Simulation summary

| formula | space group | case | experiment | functional | remark | volume [Å³/atom] |
|---|---|---|---|---|---|---|
| KInSTe | Cc, #9 | - | - | sX-LDA | - | 32 |
| LaScPt$_2$Ge$_2$ | P$\bar{3}$m1, #164 | - | - | r²SCAN | - | 20 |
| LaLu5WO12 | P1 | - | - | PBEsol | - | 13 |
| gallium nitride | - | +1.2% [1$\bar{1}$00] uniaxial strain | unstrained GaN (P63mc): volume = 11.52 Å³/atom (diffraction) | PET-MAD-S 1.6 (machine-learned potential) | - | 11 |
| W$_2$TiAl | P4$_2$/mmc, #131 | - | - | r²SCAN | - | 16 |
| 2H-WTe2 | P63/mmc | - | - | rVV10 | - | 27 |
| Ti$_3$CN$_2$ | Cm, #8 | - | - | PBEsol | - | 10 |
| TiRh2In | Fm-3m | - | - | HISS | - | 15 |
| L10 MnPd | - | -1.5% [110] uniaxial strain | unstrained MnPd (P4/mmm): volume = 14.84 Å³/atom (diffraction) | PET-OMat-S (machine-learned potential) | doubtful: it relaxed to a cell whose proportions differ from the given one's by over 8% | 15 |
| lead metasilicate | Pm$\bar{3}$m, #221 | - | PbSiO3 (P2/c): volume = 14.79 Å³/atom (diffraction) | LDA | - | 10 |
| BaRhCoAs$_2$ | I$\bar{4}$m2, #119 | - | - | r²SCAN | - | 20 |
| Sc$_3$PS$_2$ | Immm, #71 | - | - | SevenNet-l3i5 (machine-learned potential) | - | 18 |
| Ba$_5$AsP$_7$ | Cm, #8 | - | - | r²SCAN | - | 30 |
| AgBi$_3$Se$_6$ | P$\bar{1}$, #2 | - | - | MACE-MPA-0 (machine-learned potential) | - | 29 |
| Pt4Ni6LiAu | I4/mmm | - | - | r²SCAN | doubtful | 13 |
| CaPdRuSiGe | C222$_1$, #20 | - | - | SCAN | - | 17 |